Calculated properties

Formula & Space group & System & Theory & Result & measured \\
\hline
In1 P1 & - & -1.5% uniaxial strain along [111] & PBE+D3(BJ) & cell volume per atom 25.3 Å^3/atom & unstrained In1 P1 (F-43m): volume 25.03 Å³/atom (diffraction) \\
InGaN2 & R3m & - & DFT (PBEsol) & theoretical density 6.582 g/cm^3; average nearest-neighbor distance 1.992 Å; a 3.350 Å; lattice constant c 16.55 Å; average Ga-site bond length (4 nearest neighbors) 1.998 Å & - \\